Formula & Space group & System & Method & Remark & Result & expt. \\
\hline
TaY$_{3}$O$_{7}$ & Cmcm & - & GGA-PBE & - & formation enthalpy -3.47 eV/atom & - \\
vacancy-ordered double perovskite Cs$_{2}$TeCl$_{6}$ & Fm$\bar{3}$m & under biaxial strain of +2% in the (001) plane & GGA-PBEsol & - & total (electronic + ionic) dielectric constant 7.9 & - \\
Ga$_{3}$PAs$_{2}$ & Cc & under biaxial strain of +0.75% in the (010) plane & r²SCAN & - & m$_{h}$* (harmonic average over directions) 0.171 mₑ; total energy per atom referenced to zero strain 1.205 meV atom⁻¹; average in-plane stress (σ$_{xx}$ + σ$_{yy}$)/2 (tensile > 0) 1.272 GPa & - \\
InPS4 & I-4 & - & GGA-PBE & - & total (electronic + ionic) dielectric constant 9.0 & - \\
SrFeO2 & P4/mmm & spins ferromagnetic & GGA-PBE & - & density of states within about 0.4 eV of the Fermi energy 0.461 states/eV per atom; spin polarization near E$_{F}$ -66.53 %; largest local magnetic moment (spin contribution) 2.727 Bohr magnetons & SrFeO2 (P4/mmm): ordered moment 3.6 μB (for Fe, 10 K, neutron powder diffraction) \\
rutile-type SiO$_{2}$ & - & - & CHGNet 0.3.0 (machine-learned potential) & - & bulk modulus B$_{0}$ 208 GPa & bulk modulus 316 GPa (stishovite (rutile structure), 298 K, adiabatic) \\
SnPO$_{3}$ & C2/m & - & optB88-vdW & doubtful & m$_{h}$* (harmonic average over directions) 1.240 mₑ & - \\
Sn$_{2}$CdCa & Amm2 & - & PET-MAD-S 1.6 (machine-learned potential) & - & volume per atom 28.1 Å3/atom & - \\
ZnCaO$_{2}$ & I4$_{1}$/amd & - & GGA-PBEsol & - & unit-cell parameter a 4.659 Å; c lattice constant 8.605 Å; theoretical density 4.889 g/cc; average distance from each atom to its closest neighbor 2.072 Å; closest interatomic contact involving zinc 1.992 Å & - \\
Pd$_{2}$CoFe & Pmmm & - & r²SCAN & - & magnetic moment 1.46 μ_B/atom & - \\
W$_{2}$InCuO$_{8}$ & P2 & - & GGA-PBEsol & - & mean distance d$_{avg}$ of the 6 nearest atoms from the In site 2.153 Å & - \\
Pt2NiGe2 & Amm2 & at 5 GPa & GGA-PBE & - & volume per atom 15.1 Å3/atom & - \\
In2BP3 & P3m1 & - & GGA-PBEsol & - & density of states within about 0.2 eV of the Fermi energy 0.034 states/eV per atom & - \\
Zn$_{4}$ZrSrSb$_{4}$ & P2/m & under biaxial strain of -1.5% in the (001) plane & GGA-PBEsol & - & density of states within about 0.2 eV of the Fermi energy 0.422 states/eV per atom & - \\
Au3InPd4 & P-3m1 & - & GGA-PBEsol & - & volume per atom 18.8 Å3/atom & - \\
Mg2CdZnO4 & P4mm & - & GGA-PBE & - & bulk modulus B$_{0}$ 126 GPa & - \\
rock-salt MgS & Fm-3m & - & revPBE & - & bulk modulus B$_{0}$ 65 GPa & bulk modulus 78.9 GPa (powder, high-pressure equation of state) \\
ordered Mg$_{0.5}$Zn$_{0.5}$O & P3m1 & under biaxial strain of +2% in the (0001) plane & rigid-ion Morse (force field) & - & total energy per atom referenced to zero strain 3.567 meV atom⁻¹; average in-plane stress (σ$_{xx}$ + σ$_{yy}$)/2 (tensile > 0) 2.008 GPa & - \\
InAl2P3 & P3m1 & +3.6% shear strain between [0001] and [1-100] & GGA-PBE & - & calculated band-gap energy 1.24 eV & - \\
ZrSiC2 & P3m1 & - & r²SCAN & doubtful: it includes the strain energy of another functional's geometry & formation enthalpy -0.16 eV/atom & - \\
KYHf2O6 & P4/mmm & - & SevenNet-0 (machine-learned potential) & - & softest optical mode frequency at q = 0 (negative if unstable) -148.4 cm-1 & - \\
InGa5Al2Se8 & P3m1 & -1.5% biaxial strain in the (0001) plane & LDA & - & calculated E$_{g}$^dir 1.067 eV & - \\
monoclinic Sn$_{5}$Cu$_{6}$ & - & under biaxial strain of +3% in the (001) plane & WC & - & density of states within about 0.4 eV of the Fermi energy 0.346 states/eV per atom & - \\
Ga$_{4}$SnSe$_{7}$ & Pc & ε_[001] = +0.5%, uniaxial & HSE06@PBE & - & calculated E$_{g}$^dir 2.591 eV & unstrained Ga4SnSe7 (Pc): band gap 2.55 eV \\